Computed values

crystal	symmetry	system	method	remark	result	observed
WAlO4	I41/a	-	r2SCAN meta-GGA	-	volume 10.1 Å³ per atom	WAlO4 (C2/m): volume = 9.78 Å³/atom (diffraction)
Ta2S3	P6_322	Hf_Ta (site 1 of 3), 1-in-24 replacement	r2SCAN meta-GGA	-	lattice constant a 5.754 Å; lattice constant c 12.56 Å; mean distance from the doped site to its 6 nearest neighbours 2.530 Å; change in volume per atom 0.534 %	-
Ba2IrGa	R3m	-	HSE12s	-	computed band gap 0.00 eV	-
δ-Pd2Al3	P-3m1	(10-10) surface, 10.9 Å film	DFT (PBEsol)	-	work function 4.64 eV	-
Li2O	P42/mnm	(001) surface, 18.4 Å film	HSE06 hybrid DFT	-	computed band gap 4.49 eV	bulk Li2O (Fm-3m): optical gap = 6.6 eV (optical absorption)
Pb3SnSeTe3	Pmm2	neutral Te_i, vs. pure elements, 32 atoms/cell	MACE-MPA-0 (machine-learned potential)	-	formation energy 1.04 eV	-
Ca3Cu7MgZn	R3m	-	DFT-LDA	-	density of states within about 0.4 eV of the Fermi level 0.487 states/eV per atom	-
Cu2GeSeTe2	Imm2	(100) slab, 8.5-Å-thick slab	SCAN+rVV10	doubtful: it includes the strain energy of another functional's geometry	surface energy 0.48 J/m²	-